With r2SCAN, we obtain for CaNb4O8 (Cm) a volume of 12.3 A^3/atom.
With r2SCAN, we obtain for interstitial zinc (Zn_i) in BaMg6Ge2 (P4/mmm) a binding energy of a single interstitial Zn atom of -1.18 eV, an insertion voltage for a single Zn atom of -0.59 V, a relaxation volume Ω_rel of an interstitial zinc atom of 22.7 Å3 and a ΔM_tot of the cell on adding one Zn atom of 0.00 Bohr magnetons.
With r2SCAN, we obtain for TiMoN2 (P4/mmm) a modulus of rigidity (G) of 138 GPa and an elastic modulus of 358 GPa.
Calculations on Ga3O3(PO4) (R3m) with r2SCAN+rVV10 yield a modulus of rigidity (G) of 68 GPa and an elastic modulus of 181 GPa.
With r2SCAN+rVV10, we obtain for palladium(II) selenite (PdSeO3) (P21/m) a volume of 15.0 A^3/atom. In the lab, it shows a volume of 15.14 Å³/atom (193 K, diffraction).
Calculations on Y3Te2Se (C2/m) with PBEsol yield a bulk elastic modulus of 72 GPa.
Calculations on stannous telluride (SnTe) (Pnma) with optB86b-vdW yield an E_f of -0.27 eV/atom. Measurements on SnTe (Fm-3m) find a formation enthalpy of -60.7 kJ/mol (298 K).
With r2SCAN, we obtain for the (210) surface of Sc2Ge (Pnma) a work function φ of 3.66 eV.
Calculations on SmBi2O4Br (P4/mmm) with r2SCAN+D4 (remark: 4f moments left out) yield a magnetic moment of 0.00 Bohr magnetons per atom.
With r2SCAN, we obtain for Yb2Zn17 (R-3m) a bulk elastic modulus of 86 GPa.
Calculations on pyrochlore samarium dititanate with HSE06 (remark: 4f levels left out) yield a theoretical lowest direct bandgap of 4.51 eV and a bandgap calculated with spin–orbit coupling (SOC) of 4.50 eV. In experiments on it, the band gap is 3.5 eV and the optical gap is 3.8 eV (pyrochlore, powder, 298 K, direct, UV-visible absorption Tauc plot).
Calculations on zinc-blende beryllium polonide (F-43m) with r2SCAN yield an elongation ratio of the Wulff shape of 1, an ECS flatness of 1, a dominant facet family's share of the equilibrium crystal shape (ECS) area of 100 %, a Wulff-shape surface energy Σγ_hkl A_hkl/ΣA_hkl of 0.348 J m⁻², a formation energy of a 5-nanometer particle of -0.059 eV/atom and a sphericity of the Wulff shape of 0.90.
With r2SCAN, we obtain for Cu2ZnIn2S5 (Cm) a bulk elastic modulus of 74 GPa.
With r2SCAN, we obtain for PrY31Ag32 (Im-3m) a bulk elastic modulus of 72 GPa.
Calculations on interstitial hydrogen (H_i) in wurtzite-stannite Cu2CdSiS4 with r2SCAN, against HSE06's band edges yield a donor transition level below the conduction band minimum of 1.11 eV, a deepest defect level measured from the nearest band edge of 1.11 eV, an acceptor level above the VBM of 1.23 eV and a ΔE_form(H_i, q = +1) at the VBM of 0.84 eV.
With r2SCAN, we obtain for a neutral magnesium-site vacancy (VMg) in Mg3TeSe2 (Cc) (under magnesium-rich conditions) a ΔEf of 4.57 eV.
Calculations on Ga2TeSe2 (Cc) with r2SCAN+rVV10 yield a theoretical density of 5.30 g/cm^3, an energy relative to competing phases of 40 meV atom⁻¹ and an E_coh of 3.35 eV/atom.
With r2SCAN, we obtain for the (10-12) surface of breithauptite (nickel monoantimonide) (NSP calculation) a work function φ of 4.77 eV.
Calculations on a neutral tellurium-site vacancy (VTe) in Tl2BiSbTe4 (P2/m) with r2SCAN+rVV10 yield a change in net magnetic moment per vacancy of 0.00 Bohr magnetons.
Calculations on the (110) surface of Zr3Ge (P42/n) with the study of a molecule's splitting in DFT (RPBE, on a path from the gas that only a learned potential relaxed) (remark: on (110)) yield an activation barrier Ea for dissociating gaseous H2 on the surface, calculated with the RPBE functional of 0.00 eV.
Calculations on Bi4Ta2O11 (P-1) with G0W0 from r2SCAN (with r2SCAN's spin-orbit coupling added) yield a theoretical energy difference between the lowest direct and fundamental quasiparticle gaps (G₀W₀ including spin–orbit coupling) of 0.00 eV.
With G0W0 from r2SCAN (with r2SCAN's spin-orbit coupling added), we obtain for Na2ZnI4 (Pnma) a theoretical smallest direct gap from G0W0 with spin-orbit coupling of 5.19 eV and a theoretical energy difference between the lowest direct and fundamental quasiparticle gaps (G₀W₀ including spin–orbit coupling) of 0.00 eV.
Calculations on a gold-on-cadmium substitution (AuCd) in Cd2Zn2TeSe3 (C2) with r2SCAN+rVV10, against HSE06's band edges yield an acceptor level above the VBM of 0.84 eV, a deepest defect level measured from the nearest band edge of 0.84 eV, a defect-related photoluminescence (PL) peak energy of 0.76 eV and a classical capture barrier of 0.82 eV.
With r2SCAN+rVV10, we obtain for CdZnTeSe (R3m) a volume of 28.2 A^3/atom.